First-principles data

HSE06+D3 run on Te2Se (R3m) finished: calculated least direct gap = 0.93 eV, calculated band gap with spin-orbit coupling = 0.37 eV, density = 6.48 g/cm³, energy above competing phases = 93 meV/atom
DFT-HSE06 run on CaGeO3 (I41/a) finished: calculated least direct gap = 4.65 eV
DFT-HSE06 run on GeS (P21/m) finished: calculated least direct gap = 0.83 eV, calculated band gap with spin-orbit coupling = 0.63 eV [measured: GeS (Pnma): smallest direct gap 1.7 eV (single crystal, 20 K, photoreflectance), band gap 1.65 eV]
DFT-HSE06 run on HgZn2Be7Te10 (P-4m2) finished: calculated least direct gap = 2.17 eV